Calculated properties

BLYP run on tetragonal LTB (Li₂B₄O₇) (I4₁cd) finished: volume = 9.9 Å³/atom [experimental value: volume 8.85 Å³/atom (diffraction)]
LDA run on Cs2SnP2Se6 (P21/c) finished: lattice constant a = 9.819 Å, lattice constant b = 12.313 Å, lattice constant c = 11.070 Å, cell angle β = 94.44 degrees
r2SCAN run on monoclinic CASN (CaAlSiN₃) (Cc) finished: lattice constant a = 9.845 Å, lattice constant b = 5.646 Å, lattice constant c = 5.037 Å, cell angle β = 90.13 degrees
G0W0 from r²SCAN run on trigonal Zn₂CaN₂ (P-3m1), single point on the r2SCAN geometry finished: computed least direct gap = 1.93 eV [experimental value: band gap 1.9 eV (crystalline Zn2CaN2, powder, 300 K, optical absorption)]
B3LYP run on zinc-blende indium(III) phosphide finished: volume = 26.8 Å³/atom [experimental value: volume 25.41 Å³/atom (diffraction)]
HSEsol run on C40 vanadium disilicide (P6₄22) finished: formation energy = -0.60 eV/atom [experimental value: formation enthalpy -112 kJ/mol (give or take 0.021, by high-temperature calorimetry)]
SCAN run on orthorhombic strontium plumbate (Pnma) finished: computed least direct gap = 0.93 eV [experimental value: band gap 1.76 eV (optical)]
vdW-DF-cx run on AlB2-type vanadium diboride finished: elastic constant C33 = 498 GPa, elastic constant C44 = 234 GPa, elastic constant C66 = 284 GPa
r²SCAN0 run on BaGd2CuO5 (Pnma) finished: lattice constant a = 12.268 Å, lattice constant b = 5.700 Å, lattice constant c = 7.206 Å [experimental value: a = 12.321, b = 5.724, c = 7.226 Å (diffraction, on the paper's own axes)]
PBE+D3 run on cubic antiperovskite Ni₃MgC finished: longitudinal speed of sound = 6.42 km/s, transverse speed of sound = 3.05 km/s, Debye temperature = 448 K [experimental value: Debye temperature 287 K (cubic antiperovskite, ceramic, calorimetric, specific heat at 8 T)]
optB86b-vdW run on Y3Sc2Al3O12 (Ia-3d) finished: lattice constant a = 12.346 Å [experimental value: a = 12.324 Å]
BEEF-vdW run on LaFe4Sb12 (Im-3) finished: volume = 23.3 Å³/atom
r2SCAN run on B27 iron monoboride finished: volume = 8.1 Å³/atom [experimental value: volume 8.23 Å³/atom (300 K, diffraction)]
r2SCAN run on B1 cesium fluoride finished: lattice constant a = 6.029 Å [experimental value: a = 6 Å (rock-salt)]
r2SCAN run on FeCr2O4 (Fd-3m) finished: spin moment of Fe = 3.25 μB
QSGW with the vertex run on rhombohedral sodium indate (NaInO₂) (R-3m), single point on the r2SCAN geometry finished: computed least direct gap = 5.14 eV [experimental value: band gap 3.9 eV (rhombohedral delafossite, powder, diffuse reflectance spectroscopy)]